Calculated properties

## Ag2CdGeS4 [Pmn21]
r2SCAN+rVV10, harmonic results
r2SCAN-calculated lowest optical vibrational frequency at Γ (minus sign for imaginary modes): 27 cm-1
ω_max(Γ) (r2SCAN, no LO-TO splitting): 391 cm-1
lowest cell-doubling phonon frequency (r2SCAN, negative if imaginary): 24 cm-1
largest imaginary phonon frequency (r2SCAN, given as negative, 0 if none): 0 cm-1
phonon cutoff frequency from r2SCAN: 409 cm-1
mean phonon wavenumber at the r²SCAN level: 184 cm-1

## inverse spinel dimagnesium titanate [Imma]
r2SCAN, harmonic results
r2SCAN-calculated lowest optical vibrational frequency at Γ (minus sign for imaginary modes): -37 cm-1
ω_max(Γ) (r2SCAN, no LO-TO splitting): 702 cm-1
lowest cell-doubling phonon frequency (r2SCAN, negative if imaginary): -28 cm-1
largest imaginary phonon frequency (r2SCAN, given as negative, 0 if none): -37 cm-1
phonon cutoff frequency from r2SCAN: 802 cm-1
experimental value: Mg2TiO4 (alloy, Fd-3m): highest zone-centre phonon 728 cm⁻¹ (Raman spectroscopy)

## Zr4Au3 [I4/mmm]
r2SCAN, harmonic results
r2SCAN-calculated lowest optical vibrational frequency at Γ (minus sign for imaginary modes): 59 cm-1
ω_max(Γ) (r2SCAN, no LO-TO splitting): 215 cm-1
lowest cell-doubling phonon frequency (r2SCAN, negative if imaginary): 32 cm-1
largest imaginary phonon frequency (r2SCAN, given as negative, 0 if none): 0 cm-1
phonon cutoff frequency from r2SCAN: 230 cm-1
mean phonon wavenumber at the r²SCAN level: 125 cm-1

## MnTaO4 [P-1]
harmonic phonons (r2SCAN, with PBEsol+U's Born charges) results
r2SCAN-calculated lowest optical vibrational frequency at Γ (minus sign for imaginary modes): 105 cm-1
ω_max(Γ) (r2SCAN, no LO-TO splitting): 807 cm-1
lowest cell-doubling phonon frequency (r2SCAN, negative if imaginary): 70 cm-1
largest imaginary phonon frequency (r2SCAN, given as negative, 0 if none): 0 cm-1
phonon cutoff frequency from r2SCAN: 823 cm-1
mean phonon wavenumber at the r²SCAN level: 380 cm-1

## Sc2Ni2In [P4/mbm]
r2SCAN, harmonic results
r2SCAN-calculated lowest optical vibrational frequency at Γ (minus sign for imaginary modes): 93 cm-1
ω_max(Γ) (r2SCAN, no LO-TO splitting): 238 cm-1
lowest cell-doubling phonon frequency (r2SCAN, negative if imaginary): 43 cm-1
largest imaginary phonon frequency (r2SCAN, given as negative, 0 if none): 0 cm-1
phonon cutoff frequency from r2SCAN: 249 cm-1
mean phonon wavenumber at the r²SCAN level: 152 cm-1

## Ag2InTe3 [Cc]
r2SCAN, harmonic results
r2SCAN-calculated lowest optical vibrational frequency at Γ (minus sign for imaginary modes): 28 cm-1
ω_max(Γ) (r2SCAN, no LO-TO splitting): 168 cm-1
lowest cell-doubling phonon frequency (r2SCAN, negative if imaginary): 21 cm-1
largest imaginary phonon frequency (r2SCAN, given as negative, 0 if none): 0 cm-1
phonon cutoff frequency from r2SCAN: 169 cm-1
mean phonon wavenumber at the r²SCAN level: 98 cm-1

## antimony(III) phosphate [P2_1/m]
r2SCAN+rVV10, harmonic results
r2SCAN-calculated lowest optical vibrational frequency at Γ (minus sign for imaginary modes): 60 cm-1
ω_max(Γ) (r2SCAN, no LO-TO splitting): 1106 cm-1
lowest cell-doubling phonon frequency (r2SCAN, negative if imaginary): -43 cm-1
largest imaginary phonon frequency (r2SCAN, given as negative, 0 if none): -43 cm-1
phonon cutoff frequency from r2SCAN: 1193 cm-1
experimental value: highest zone-centre phonon 1053 cm⁻¹ (monoclinic layered, powder, 300 K, Raman scattering)

## NbTe3 [Cmcm]
r2SCAN+D4, harmonic results
r2SCAN-calculated lowest optical vibrational frequency at Γ (minus sign for imaginary modes): 59 cm-1
ω_max(Γ) (r2SCAN, no LO-TO splitting): 228 cm-1
lowest cell-doubling phonon frequency (r2SCAN, negative if imaginary): 20 cm-1
largest imaginary phonon frequency (r2SCAN, given as negative, 0 if none): 0 cm-1
phonon cutoff frequency from r2SCAN: 231 cm-1
mean phonon wavenumber at the r²SCAN level: 126 cm-1